| formula | symmetry | system | expt. | method | remark | result |
|---|---|---|---|---|---|---|
| LaIr5 | P6/mmm | - | - | revTPSS | - | density of states within about 0.2 eV of the Fermi level 1.277 states/eV per atom |
| CrNbCSi | R3m | -0.8% biaxial strain in the (0001) plane | - | PBE | - | density of states within about 0.2 eV of the Fermi level 0.881 states/eV per atom; mean Fermi velocity 2.702 10⁵ m/s; spin polarisation near the Fermi level -16.33 %; largest spin moment on one atom 0.435 μB |
| Cd4SSeTe2 | - | sheet | - | LDA | - | density of states within about 0.2 eV of the Fermi level 0.202 states/eV per atom |
| MoTaSe2Te2 | P3m1 | - | - | r²SCAN+D3(BJ) | - | density of states within about 0.2 eV of the Fermi level 0.485 states/eV per atom |
| MoVS3Se | P3m1 | [1-100] axis strained uniaxially by -0.75% | - | vdW-DF2 | - | density of states within about 0.2 eV of the Fermi level 0.179 states/eV per atom; spin polarisation near the Fermi level -47.25 %; largest spin moment on one atom 0.921 μB |
| ZnPtSe2 | P-3m1 | - | - | PBEsol | - | density of states within about 0.2 eV of the Fermi level 0.511 states/eV per atom; mean Fermi velocity 5.158 10⁵ m/s |
| Mo | Im-3m | at 2 gigapascals | Mo (cubic, Im-3m) at ambient pressure: melting point = 2617 °C | PBEsol | - | density of states within about 0.2 eV of the Fermi level 0.612 states/eV per atom; mean Fermi velocity 8.116 10⁵ m/s; melting point 2866 K |
| AgLi5AlSn | R3m | [0001] axis strained uniaxially by -0.8% | - | revPBE+D3(BJ) | - | density of states within about 0.2 eV of the Fermi level 0.311 states/eV per atom |
| L12 ScPd3 | Pm-3m | - | - | r2SCAN | - | density of states within about 0.2 eV of the Fermi level 0.644 states/eV per atom; mean Fermi velocity 3.846 10⁵ m/s; shear modulus (Hill average) 65.19 GPa; Young's modulus (Hill average) 172.3 GPa; elastic constant C11 215.7 GPa; elastic constant C12 133.5 GPa |
| TiSnS4 | - | sheet, uniaxially strained by -1.5% along a shortest lattice vector | - | PBE | - | density of states within about 0.2 eV of the Fermi level 0.134 states/eV per atom; energy relative to the unstrained cell 1.911 meV/atom; uniaxial stress, positive in tension -0.959 N/m |
| rock-salt CrN | - | - | ordered moment = 2.4 μB (for Cr, in the orthorhombic phase below the Néel point, by neutron diffraction) | WC | not the ground state | density of states within about 0.2 eV of the Fermi level 1.259 states/eV per atom; mean Fermi velocity 2.154 10⁵ m/s; spin polarisation near the Fermi level 68.26 %; largest spin moment on one atom 2.150 μB |
| ScTaO2 | Pnnm | +0.5% isotropic strain within the (100) plane | - | PBEsol | - | density of states within about 0.2 eV of the Fermi level 0.300 states/eV per atom; energy relative to the unstrained cell 0.658 meV/atom; mean in-plane stress, positive in tension 2.592 GPa |